DFT results

crystal, space group, system, method, remark, result, experimental value
Ge2VO6, P42/mnm, temperature: 300, "Boltzmann equation in PET-OMat, on a structure that the potential relaxed and DFT didn't", -, "mean lattice thermal conductivity at 300 K by the Boltzmann equation in a learned potential 21.35 W/(m K); lattice thermal conductivity in its best direction at 300 K by the Boltzmann equation in a learned potential 24.27 W/(m K); lattice thermal conductivity in its worst direction at 300 K by the Boltzmann equation in a learned potential 19.89 W/(m K); ratio of the best direction's lattice thermal conductivity to the worst's at 300 K by the Boltzmann equation in a learned potential 1.22; mean lattice thermal conductivity with one isotope of each element at 300 K by the Boltzmann equation in a learned potential 21.99 W/(m K); mean width of the phonons, as a share of their frequency, at 300 K by the Boltzmann equation in a learned potential 1.27 %", -
Ra2GeO4, Pnma, -, DFT (r2SCAN), -, volume 18 Å³/atom, -
Zr(TeO3)2, P21/c, -, r2SCAN+rVV10, -, density 4.88 g/cm³; energy above competing phases 43 meV/atom; cohesive energy 5.10 eV/atom, -
CdP2, I4122, -, hybrid DFT (HSE06), -, calculated least direct gap 2.16 eV, "CdP2 (P43212): band gap = 2.02 eV (single crystal, 293 K)"
BeSiB2As4, I-4, -, DFT (r2SCAN), -, density 4.60 g/cm³; energy above competing phases 77 meV/atom; cohesive energy 4.16 eV/atom, -
ScRhAl2, Cmcm, -, DFT-PBEsol, -, magnetic moment 0.0 μB/atom, -
magnesium mercury gold oxide (MgHgAu4O8), P2/c, -, DFT (r2SCAN), -, density 10.75 g/cm³; energy above competing phases 14 meV/atom; cohesive energy 3.38 eV/atom, -
MAB phase Mo2AlB2, -, -, r2SCAN+rVV10, -, shear modulus 149 GPa; Young's modulus 375 GPa, -
yttrium bismuth oxide (Y2BiO2), I4/mmm, -, "r2SCAN, from the optical spectrum", -, plasma energy of the free electrons 4.81 eV, -
nickel gallium telluride (Ni3GaTe2), P63/mmc, -, r2SCAN+rVV10, -, formation energy -0.3 eV/atom, -
yttrium platinum oxide (Y2Pt2O7), Fd-3m, temperature: 300, DFT (r2SCAN), -, lattice thermal conductivity along c at 300 K by the Boltzmann equation in r2SCAN 20.99 W/(m K), -
Ti2SiC, P63/mmc, (20-21) surface, DFT (r2SCAN), -, surface energy 2.1 J/m2, -
Hf3Ti2GeB8, P-6m2, -, DFT-PBEsol, -, formation energy -1.0 eV/atom, -
iron monoaluminide, P4/mmm, -, DFT (r2SCAN), -, density 5.44 g/cm³; energy above competing phases 45 meV/atom; cohesive energy 4.33 eV/atom; states at Fermi level 0.50 per eV per atom, "FeAl (B2, Pm-3m): density = 5.5 g/cm³"
potassium tin antimonide (K8SnSb4), Fd-3m, -, DFT (r2SCAN), -, volume 42 Å³/atom, volume = 41.48 Å³/atom (diffraction)
3C-carborundum, F-43m, "temperature: 300, grain: 20", DFT (r2SCAN), -, lattice thermal conductivity along c at 300 K by the Boltzmann equation in r2SCAN 491.78 W/(m K), "thermal conductivity = 5 W/(cm K) (β (cubic, 3C))"
intermetallic CuAl4, I4/mmm, -, DFT (r2SCAN), -, shear modulus 51 GPa; Young's modulus 131 GPa, -
HgNbHS2, P-6m2, -, r2SCAN+rVV10, -, shear modulus 22 GPa; Young's modulus 56 GPa, -
K4OBr2, I4/mmm, -, DD-r2SCANH with spin-orbit coupling, -, calculated band gap 4.2 eV, -
intermetallic MgTiIr2, Fm-3m, -, DFT (r2SCAN), -, formation energy -0.9 eV/atom, -
beryllium platinum sulfide (BePt4S5), I-4m2, (1 0 7) facet, DFT (r2SCAN), may be polar, surface energy 1.2 J/m2, -
CaYIr3Pt, R3m, -, DFT (r2SCAN), -, formation energy -0.8 eV/atom, -
intermetallic Fe2CoNi, P2/m, -, DFT (r2SCAN), -, shear modulus 92 GPa; Young's modulus 239 GPa, -
Sc3Rh4Sb3, Imm2, -, DFT (r2SCAN), -, volume 19 Å³/atom, -